At the HSEsol level, NdIr2 (Fd-3m) shows a lattice constant a of 7.562 angstrom. Measurements on NdIr2 (Fd-3m) find a = 7.605 Å (C15 Cu2Mg type).
At the rVV10 level, antifluorite beryllium carbide shows a lattice constant a of 4.333 angstrom. When it is measured, a = 4.342 Å (fluorite type).
According to HSE06, C54 TiSi2 (Fddd) has a lattice constant a of 4.777 angstrom, a unit cell dimension b of 8.227 angstrom and a lattice constant c of 8.471 angstrom. When TiSi2 (Fddd) is measured, a = 4.8, b = 8.268, c = 8.552 Å (diffraction, on the paper's own axes).
According to revPBE+D3, CsYHgSe3 (Cmcm, #63) has a lattice constant a of 4.199 angstrom, a unit cell dimension b of 15.973 angstrom and a lattice constant c of 10.966 angstrom. As measured, CsYHgSe3 (Cmcm) has a = 4.223, b = 15.839, c = 10.997 Å (153 K, diffraction, on the paper's own axes).
At the r²SCAN+D4 level, Ba2V2Te2O11 (P21/m) shows a lattice constant a of 7.475 angstrom, a unit cell dimension b of 7.658 angstrom, a lattice constant c of 9.580 angstrom and a β angle of 93.78 degrees.
According to BLYP, Tl4Nb2S11 (P-1, #2) (remark: it relaxed far from the starting structure) has a lattice constant a of 8.580 angstrom, a unit cell dimension b of 9.791 angstrom, a lattice constant c of 14.024 angstrom, a unit cell angle ∠(b, c) of 72.19 degrees, a β angle of 88.89 degrees and a γ of 83.92 degrees.
According to MS2, skutterudite iridium triarsenide has a lattice constant a of 8.444 angstrom. In the lab, IrAs3 (Im-3) shows a = 8.467 Å (skutterudite, 298 K).
At the revPBE level, CeIn3 (Pm-3m, #221) shows a lattice constant a of 4.759 angstrom. In experiments on CeIn3 (Pm-3m), a = 4.689 Å.